- CrSbTe (Pca21): r2SCAN+rVV10 maximum local magnetic moment 3.13 μB, magnetic polarization J 0.48 T, energy of the lowest non-ferromagnetic order relative to the ferromagnetic state 32.2 meV per magnetic atom
- cubic H₆OsSr₂ (#225): r²SCAN bulk modulus K 54 GPa
- monoclinic LaLu₃S₆ (#11): r²SCAN shear modulus 40 GPa, elastic modulus (E) 102 GPa
- chalcopyrite MnP₂Si: HSE computed band gap 2.19 eV
- antiperovskite AlCGd₃: r²SCAN crystal density 7.02 g/cm^3, E_compound − E_competing phases -4 meV per atom, atomization energy per atom 5.05 eV atom⁻¹, electronic DOS g(EF) 0.08 per eV per atom
- cubic LiPt (#227): r²SCAN average volume per atom 14.2 Å³/atom [observed: LiPt (P-6m2): volume = 13.62 Å³/atom (diffraction)]
- orthorhombic Cr₂F₅ (#74): GGA-PBE average volume per atom 16.6 Å³/atom [observed: Cr2F5 (C2/c): volume = 12.85 Å³/atom (diffraction)]
- Na2CuFeO4 (P21/m): r2SCAN+U formation energy -1.49 eV atom⁻¹